{"compound": "(10-11)-oriented Y3SiN2 surface", "space_group": "#194", "method": "DFT-PBEsol", "surface energy [J/m2]": 1.37}
{"compound": "Ta4Nb2C5", "space_group": "C2/m", "system": "interstitial H", "method": "DFT (r2SCAN)", "binding energy of one added H atom [eV]": -0.15, "volume that one added H atom takes up [Å³]": 0.0, "change of the cell's net moment with one H atom added [μB]": 0.00}
{"compound": "GaGeO3", "space_group": "P21/c", "method": "the study of doping limits (r²SCAN, against HSE06's band edges)", "p-type doping limit above the valence-band top [eV]": 1.52}
{"compound": "(01-2)-oriented Fe3Ga3Si2 surface", "space_group": "#2", "method": "DFT (r2SCAN)", "work function [eV]": 4.53}
{"compound": "(110)-oriented Ag2ZnIn2S5 surface", "space_group": "#122", "method": "DFT (r2SCAN)", "ionization energy [eV]": 6.06}
{"compound": "(10-13)-oriented Mn3Ir surface", "space_group": "#194", "method": "DFT (r2SCAN)", "work function [eV]": 4.19}
{"compound": "(001)-oriented Ti4CO5 surface", "space_group": "#12", "method": "the study of adsorption in HSE06+D4 (starting from r²SCAN's structures)", "adsorption energy of OH by HSE06+D4 [eV]": -2.00}
{"compound": "(100)-oriented Tl2Ca3O6 surface", "space_group": "#55", "system": "on: cation", "method": "DFT (r2SCAN)", "remark": "with the H2O split", "adsorption energy of H2O on a metal or metalloid ion [eV]": -2.54}
{"compound": "Mg6SeS5", "space_group": "C2/m", "method": "DFT (r2SCAN)", "static permittivity that screens a point charge": 15.3}
{"compound": "Li2UO4", "space_group": "#62", "method": "DFT (r2SCAN)", "volume [Å³/atom]": 11.6, "expt.": "volume = 11.73 Å³/atom (diffraction)"}
{"compound": "SrLaGa4", "space_group": "P6/mmm", "method": "revTPSS", "volume [Å³/atom]": 24.2}
{"compound": "Zr3V3C", "space_group": "#227", "system": "compare: mixture", "method": "PBEsol against the same mixture relaxed again", "energy in PBEsol above the mixture of its competing phases [meV per atom]": 78}
{"compound": "Ti2NbZn", "space_group": "#225", "method": "DFT (r2SCAN)", "volume [Å³/atom]": 16.3}
{"compound": "NaScP2S6", "space_group": "P-31c", "method": "hybrid DFT (HSE06)", "computed least direct gap [eV]": 3.61, "density [g/cm³]": 2.11, "energy above competing phases [meV/atom]": 22}
{"compound": "Zn3BeSe4", "space_group": "#215", "method": "DFT (r2SCAN)", "computed band gap [eV]": 2.48}
{"compound": "Pb8Zr5Ti3O24", "space_group": "#6", "system": "F at an interstitial site (F_i)", "method": "the study of a defect in HSE06 (with r²SCAN's lattice and size correction)", "defect's donor level by HSE06, below the conduction-band bottom [eV]": 2.87, "defect's acceptor level by HSE06, above the valence-band top [eV]": 0.80, "defect's deepest level by HSE06, from the nearer band edge [eV]": 0.80}
{"compound": "Hf36CSe18", "space_group": "#156", "system": "spin polarization neglected", "method": "DFT (r2SCAN)", "volume [Å³/atom]": 20.8}
{"compound": "CeRuAsN", "space_group": "P4/nmm", "method": "DFT (r2SCAN)", "energy of formation [eV/atom]": -1.17}
{"compound": "Sc5C", "space_group": "C2/m", "system": "(10-1) surface", "method": "DFT (r2SCAN)", "surface energy [J/m2]": 1.19}
{"compound": "Zn2TiO4", "space_group": "#95", "system": "Be at an interstitial site (Be_i)", "method": "r²SCAN, against HSE06's band edges", "defect's deepest level, from the nearer band edge [eV]": 0.76}
{"compound": "BaSr2Au8Sn3", "space_group": "#58", "method": "DFT (r2SCAN)", "shear modulus [GPa]": 23, "Young's modulus [GPa]": 62}
{"compound": "Sr16Rh8Ta7SbO48", "space_group": "#87", "method": "r²SCANh", "computed band gap [eV]": 2.33}
{"compound": "GdTiO3Cl", "space_group": "C2/m", "method": "r²SCAN+U", "density [g/cm³]": 5.22, "energy above competing phases [meV/atom]": -15}
{"compound": "wurtzite ZnSe", "space_group": "P63mc", "system": "P on Se's site", "method": "r²SCAN, against HSE06's band edges", "defect's donor level, below the conduction-band bottom [eV]": 2.25}
{"compound": "(411)-oriented Cu8Sn surface", "space_group": "#139", "method": "DFT (r2SCAN)", "surface energy [J/m2]": 1.34}
{"compound": "BaAs2P", "space_group": "#12", "system": "carriers: holes", "method": "HSE06 with spin-orbit coupling where it matters, averaged at 300 K, over all directions", "mean hole mass in HSE06 [mₑ]": 0.56}
{"compound": "TaNi6Al", "space_group": "P63/mmc", "system": "interstitial Zn", "method": "DFT (r2SCAN)", "remark": "with one Ni atom pushed out of its site, with the framework broken", "binding energy of one added Zn atom [eV]": -4.21}
{"compound": "TlNdTe4", "space_group": "#125", "method": "r²SCAN+rVV10", "energy of formation [eV/atom]": -0.86}
{"compound": "Zr16SnSi7", "space_group": "I422", "system": "dilute Sn solute", "method": "DFT (r2SCAN)", "heat of solution of the dopant [eV]": -1.20, "heat of solution of the dopant at saturation [eV]": 0.61, "change of volume by one atom of the dopant [Å³]": 10.6, "binding energy of the dopant with a vacancy [eV]": 0.13}
{"compound": "Co2AlSi2", "space_group": "#164", "method": "DFT (LDA)", "shear modulus [GPa]": 112, "Young's modulus [GPa]": 284}
{"compound": "K2MnO3", "space_group": "#63", "method": "DFT (r2SCAN)", "bulk modulus [GPa]": 63}
{"compound": "Ba4Fe4O11", "space_group": "#38", "method": "DFT (r2SCAN)", "volume [Å³/atom]": 14.4}